Calculated properties

monoclinic indium germanate ((100) plane strained biaxially by -2.4%) was studied in TM, where its V/N equals 12.7 Å³/atom. When unstrained In2Ge2O7 (C2/m) is measured, the volume is 12.54 Å³/atom (diffraction).